{"formula": "Ge", "sg": "P63/mmc", "xc": "PET-OMAD-S (machine-learned potential)", "cell volume per atom [Å3/atom]": 18.4, "experimental value": "Ge (Fd-3m): volume 22.64 Å³/atom (298 K, diffraction)"}
{"formula": "PdPt₅", "sg": "C2/m, No. 12", "case": "uniaxial [010] strain of -2.25%", "xc": "DFT (PBEsol)", "cell volume per atom [Å3/atom]": 14.8}
{"formula": "MnFe3Ni8", "sg": "Fmmm", "xc": "DFT (PBEsol)", "cell volume per atom [Å3/atom]": 10.7}
{"formula": "ordered Hg₀.₃₇₅Zn₀.₆₂₅S₀.₈₇₅Se₀.₁₂₅", "sg": "P3m1, No. 156", "xc": "DFT (r2SCAN)", "cell volume per atom [Å3/atom]": 22.3}
{"formula": "Ta₅Cr₂", "sg": "R3̄m, No. 166", "case": "biaxial ε∥ = +0.75%, (0001) plane", "xc": "optPBE-vdW", "cell volume per atom [Å3/atom]": 16.6}
{"formula": "InGaO3", "sg": "P61", "case": "-1% uniaxial strain along [0001]", "xc": "hybrid DFT (HSE06)", "cell volume per atom [Å3/atom]": 16.0, "experimental value": "unstrained InGaO3 (P63/mmc): volume 11.42 Å³/atom (diffraction)"}
{"formula": "ordered Mg₀.₅Zn₀.₅O", "sg": "Pna2₁, No. 33", "xc": "MACE-MPA-0+D3(BJ) (machine-learned potential)", "cell volume per atom [Å3/atom]": 12.0}
{"formula": "Zn₄TaNbO₉", "sg": "P3c1, No. 158", "xc": "DFT (r2SCAN)", "cell volume per atom [Å3/atom]": 11.0}